Computed values

Calculations on InTaO4 (I41/a) with HSE06 yield a calculated energy band gap of 4.2 eV.
Calculations on ScSbS$_2$ (P1) (fixed ScBiS$_2$ cell) with PBEsol (remark: without LO-TO splitting) yield an ω$_{max}$(Γ) of 338 cm-1.
With r²SCAN, we obtain for HfZrMoRh (P4mm) (at 6 GPa) a calculated energy band gap of 0.0 eV.
Calculations on Ti2Pt (I4/mmm) with r²SCAN yield a formation energy of -0.8 eV/atom.
Calculations on ordered Mg$_{0.75}$Zn$_{0.25}$Te (P$\bar{4}$3m) (+4.5% equibiaxial strain in (111)) with MS1 yield a strain energy E$_s$ of 28.25 meV/atom and a ⟨σ$_∥$⟩ (tension positive) of 2.986 GPa.
Calculations on Ru$_2$LaB$_2$ (Fddd) with SevenNet-l3i5 (machine-learned potential) (remark: without LO-TO splitting) yield an ω$_{max}$(Γ) of 745 cm-1.
Calculations on PdLaCa (I4mm) with HISS+SOC yield a D(E) averaged from about 0.2 eV below to about 0.2 eV above E$_F$ of 0.724 states/eV per atom and a mean Fermi speed of 4.238 10⁵ m/s.
With AM05, we obtain for TiZrSr$_2$O$_6$ (Pm) a calculated energy band gap of 3.9 eV.
Calculations on PdTe$_3$Se$_2$ (P2/m) with SCAN yield a D(E) averaged from about 0.4 eV below to about 0.4 eV above E$_F$ of 0.376 states/eV per atom.
Experimentally, HfO2 (P21/c) has a highest zone-centre phonon of 773 cm⁻¹ (Raman scattering). With PBEsol, we obtain for anatase HfO$_2$ (remark: without LO-TO splitting) an ω$_{max}$(Γ) of 659 cm-1.
With PBEsol, we obtain for Ge$_3$Si$_2$C (I$\bar{4}$m2) a bulk modulus B of 98 GPa.
Calculations on PtPdK$_4$H$_4$ (Cmmm) with r2SCAN+SOC yield a mean atomic volume of 20 Å3/atom.